First-principles data

[r2SCAN meta-GGA] hexagonal SnCu₂Ag [P-6m2, hexagonal], +1.6% isotropic strain within the (0001) plane: density of states within about 0.2 eV of the Fermi level = 0.399 states/eV per atom, mean Fermi velocity = 9.658 10⁵ m/s, energy relative to the unstrained cell = 3.710 meV/atom, mean in-plane stress, positive in tension = 2.087 GPa
[DFT (PBE)] trigonal Cr₄Mo₄CN₇ [P3m1, trigonal], (0001) plane strained biaxially by +2%, remaining dimensions unchanged (remark: doubtful): mean distance to the nearest neighbour = 2.106 Å, shortest distance from Cr to its first shell of neighbours = 2.061 Å, longest distance from Cr to its first shell of neighbours = 2.092 Å
[r2SCAN meta-GGA] tetragonal Zn₃CdO₄ [I-42m, tetragonal]: calculated band gap = 0.69 eV [measured: Zn3CdO4 (alloy, P63mc): band gap = 2.46 eV (film, near-band-edge luminescence)]
[PET-OMAD-S (machine-learned potential)] ZrHfSe₃Te, nanosheet, in-plane ε_xx = ε_yy = -0.5%: energy relative to the unstrained cell = 0.390 meV/atom, mean in-plane stress, positive in tension = -0.312 N/m
[DFT (PBEsol)] hexagonal Co₃Ir [P-6m2, hexagonal], -2% isotropic strain within the (0001) plane: density of states within about 0.2 eV of the Fermi level = 1.197 states/eV per atom, mean Fermi velocity = 2.729 10⁵ m/s, spin polarisation near the Fermi level = -3.90 %, largest spin moment on one atom = 1.642 μB, energy relative to the unstrained cell = 18.45 meV/atom, mean in-plane stress, positive in tension = -13.21 GPa
[DFT (PBEsol)] tetragonal AlRuLa₂O₆ [P4/mmm, tetragonal], under 6 GPa: change in volume = -2.654 %
[r2SCAN meta-GGA] NiGe [F-43m]: density of states within about 0.2 eV of the Fermi level = 0.504 states/eV per atom, mean Fermi velocity = 8.216 10⁵ m/s
[PET-OMAD-S (machine-learned potential)] Sn [Imma] (remark: doubtful): volume = 26.7 Å³ per atom [measured: Sn (I41/amd): volume = 27.06 Å³/atom (298 K, diffraction)]
[DFT (PBEsol)] MnCoNi6 [C2/m], +1% biaxial strain in the (001) plane: net moment = 1.09 μB per atom
[DFT (PBE)] fcc nickel (remark: doubtful): Poisson's ratio (Hill average) = 0.290, longitudinal speed of sound in a polycrystal = 6.089 km/s [measured: Poisson's ratio = 0.31 (293 K), longitudinal speed of sound = 6.04 km/s (polycrystal, 295 K)]
[WC] rhombohedral Sn₂Co₃S₂ [R-3m, rhombohedral], FM: net moment = 0.12 μB per atom [measured: Sn2Co3S2 (shandite, R-3m): saturation moment per atom = 0.13 μB]
[CHGNet 0.3.0 (machine-learned potential)] rhombohedral GaInO₃ [R-3, rhombohedral], +1% isotropic strain within the (0001) plane: energy relative to the unstrained cell = 1.839 meV/atom, mean in-plane stress, positive in tension = 2.645 GPa